{"compound": "Ru4NiPdAl4", "space_group": "Amm2", "system": "-1.5% uniaxial strain along [001]", "method": "DFT (PBEsol)", "remark": "without LO-TO splitting", "top optical phonon [cm-1]": 370}
{"compound": "ZrCuAuZn", "space_group": "#216", "method": "HSE06 hybrid DFT", "theoretical band gap [eV]": 0.0}
{"compound": "VWCo2Sb2", "space_group": "P-4m2", "method": "r2SCAN meta-GGA", "volume [Å³/atom]": 17}
{"compound": "RbSnAlF6", "space_group": "P1", "method": "r2SCAN meta-GGA", "remark": "doubtful: this method may have relaxed the cell to another structure than the given one", "energy of formation [eV/atom]": -3.2}
{"compound": "Cd₈S₆SeTe", "space_group": "#160", "system": "[0001] axis strained uniaxially by -1%", "method": "r2SCAN meta-GGA", "mean transverse strain [%]": 0.313}
{"compound": "ScZrPd6", "space_group": "P4/mmm", "method": "optB86b-vdW", "remark": "doubtful: it includes the strain energy of another functional's geometry", "energy of formation [eV/atom]": -0.9}
{"compound": "wolframite InTaO₄", "space_group": "#13", "system": "biaxially strained by +1% in the (001) plane", "method": "PET-OMat-S (machine-learned potential)", "remark": "without LO-TO splitting", "top optical phonon [cm-1]": 770, "lab value": "unstrained InTaO4 (P2/c): highest zone-centre phonon 829 cm⁻¹ (powder, Raman scattering)"}
{"compound": "Cd₃Be₂SeTe₄", "space_group": "#119", "method": "PET-OMat-S+D3(BJ) (machine-learned potential)", "remark": "without LO-TO splitting", "top optical phonon [cm-1]": 466}